According to PBEsol, Ba3Hf2TiO9 in P4/mmm has a volume per atom of 14 Å^3/atom.
At the SevenNet-0 (machine-learned potential) level, TaNbO5 in Pmc21 (-1.5% uniaxial deformation along [100]) shows a volume per atom of 13 Å^3/atom.
Measurements on HfSiO4 (I41/amd) find a highest zone-centre phonon of 1018 cm⁻¹ (Raman spectroscopy). At the PBEsol level, HfSiO4 in F-43m (remark: without LO-TO splitting) shows a highest-frequency Γ mode without LO–TO splitting of 1071 cm^-1.
At the PBEsol level, ordered Sn0.2Si0.3Ge0.5 in R3m (+2.25% [010]/[001] shear strain) shows a ⟨d_NN⟩ of 2.445 Å, a distance from germanium to the closest atom in its first coordination shell of 2.393 Å and a maximum distance from Ge to its first-shell neighbors of 2.641 Å.
According to r²SCAN, InAlAsSb in Pm (remark: doubtful: the gap is so narrow that the bands may be crossed or inverted) has a calculated energy gap of 0.1 eV.
Measurements on TiOCl2 (cubic) find a density of 2.44 g/cm³ (X-ray diffraction). According to LDA, TiOCl2 in P4/mmm has a density of 2.725 g/cm³, a ⟨d_NN⟩ of 2.097 Å, a cell parameter a of 4.752 Å, a lattice constant c of 3.636 Å and a Cl-site bond length averaged over the 2 nearest neighbours of 2.376 Å.
At the PET-OMat-S (machine-learned potential) level, LaSc in P4/mmm (-1% (001) biaxial strain) (remark: without LO-TO splitting) shows a highest-frequency Γ mode without LO–TO splitting of 152 cm^-1.
According to PET-MAD-S 1.6 (machine-learned potential), ordered Hg0.25Zn0.75Te in P3m1 (-1.5% (11-20) biaxial strain) has an E(ε) − E(0) of 3.360 meV atom⁻¹ and an average in-plane stress (σ_xx + σ_yy)/2 (tensile > 0) of -1.226 GPa.
At the PBE+U level, Gd2Mo3Si4 in P21/c shows a formation energy from the elements of -0.6 eV atom⁻¹.
At the MACE-MPA-0 (machine-learned potential) level, In3Al4P4As3 in R3m shows a volume per atom of 24 Å^3/atom.
At the PET-OMat-S (machine-learned potential) level, TaFe2B4 in Immm shows a formation energy from the elements of -0.5 eV atom⁻¹.
At the revPBE+D3(BJ) level, AgAlOSe in Pmm2 shows a calculated energy gap of 0.0 eV.
At the PBE level, rock-salt BaS (uniaxial ε_[001] = +2%, ε_⊥ = 0) shows an E(ε) − E(0) of 3.411 meV atom⁻¹ and an axial stress under uniaxial loading (tensile positive) of 1.597 GPa.
At the PBE level, NiPd in R-3m (remark: doubtful) shows a spin polarisation in the vicinity of the Fermi level of -76.69 %.
At the PBE+D3 level, high quartz (SiO2) shows a relative energy vs. the Ima2 polymorph of -33.03 meV atom⁻¹.
According to LAK, TaZrN2 in P-6 (on the lattice of TaRuN2) (remark: doubtful) has a DOS within ~0.4 eV of E_F of 0.358 states/eV per atom.
According to HSE06@PBE, a sheet of SnSSe (-1% biaxial strain in its plane) has a calculated energy gap of 1.6 eV.
According to PBE, Nb2CoInS2 in Pm has a DOS within ~0.2 eV of E_F of 0.538 states/eV per atom.
According to PBE, ordered Zr0.25Ti0.75O2 in P-4m2 (-3.6% (110) biaxial strain) has a calculated energy gap of 1.9 eV.
At the PBE level, Si2N2O in Cmc21 (-2% uniaxial deformation along [100]) shows a calculated direct band gap of 5.054 eV.
At the PET-OMat-S (machine-learned potential) level, LaCrAsS in P4/nmm shows a G_VRH of 14.38 GPa, a polycrystalline Young's modulus (Hill) of 38.70 GPa, a polycrystalline Poisson's ratio ν (Hill average) of 0.346, a longitudinal wave speed c_L in a polycrystal of 3.418 km s⁻¹, a transverse sound velocity v_t of the polycrystalline aggregate of 1.660 km s⁻¹ and a θ_D from elastic constants of 193.3 K.
According to PET-MAD-S 1.6+D3(BJ) (machine-learned potential), Ag2In2SeTe3 in C2 has a formation energy from the elements of -0.4 eV atom⁻¹.
According to PBEsol, AsTaO4 in Cmmm (under 4.5 GPa pressure) has a directionally averaged hole effective mass (harmonic mean) of 1.647 m_e.
At the rSCAN level, Ge3Si3N8 in R-3m shows a CBM effective mass of 0.34 m_e.
At the PBE+U level, Eu3AlSb3 in Cmce shows a cell parameter a of 20.39 Å, a lattice constant b of 6.890 Å and a lattice constant c of 13.52 Å.
At the PBEsol level, Co3Fe in Pm-3m shows a DOS within ~0.2 eV of E_F of 1.075 states/eV per atom, an average v_F of 3.301 10⁵ m/s, a spin polarisation in the vicinity of the Fermi level of -63.03 % and a maximum local spin moment of 2.591 μB.
According to LDA, InAlZnO4 in R3m has a directionally averaged hole effective mass (harmonic mean) of 2.214 m_e.
At the PET-MAD-S 1.6 (machine-learned potential) level, ThZn2 in P6/mmm (+3.6% [1-100]/[11-20] shear strain) shows an E(ε) − E(0) of 4.319 meV atom⁻¹ and a stress in shear of 1.755 GPa.
According to HSE06@PBE, MgZn7S8 in P3m1 (+3% biaxial strain in the (0001) plane) has a calculated energy gap of 3.0 eV.
According to PBEsol, Li2SbNbO6 in R3 has a formation energy from the elements of -2.2 eV atom⁻¹.
At the GFN1-xTB (tight binding) level, SnSi3CGe3 in Pmm2 shows an incompressibility of 88 GPa.
In the lab, unstrained MgTi2O5 (Cmcm) shows a volume of 11.37 Å³/atom (diffraction). According to PBE, karrooite (MgTi2O5) in Cmcm (+1% (001) biaxial strain) has a volume per atom of 12 Å^3/atom.